Simulation summary

formula  space group  case  theory  vacuum work function [eV]  experiment
(100)-oriented BaNi2PAs surface  No. 107  t_film = 5.9 Å  LDA  3.2  -
(010)-oriented Ni2PI surface  No. 8  t_film = 5.6 Å  PBE  4.9  -
(001)-oriented Fe surface  No. 227  t_film = 4.4 Å  PBE  4.0  Fe (Im-3m): work function = 4.67 eV ((001) face)
B20 NiSi  P213  (001) surface, 6.8 Å film  r2SCAN  4.7  NiSi (Pnma): work function = 4.82 eV